Experimentally, Cu2ZnSnS4 (I-4) has a formation enthalpy of -468 kJ/mol (at 298 K, by reaction calorimetry from simple sulphides). We ran DFT-r2SCAN on tetragonal Cu$_{2}$ZnSnS$_{4}$ in P$\bar{4}$2c and found that its ΔH$_{f}$ is -0.58 eV per atom. When rhombohedral Mg$_{2}$Hg$_{2}$ZnS$_{5}$ in R3m is calculated with DFT-r2SCAN, the ΔH$_{f}$ is -0.91 eV per atom.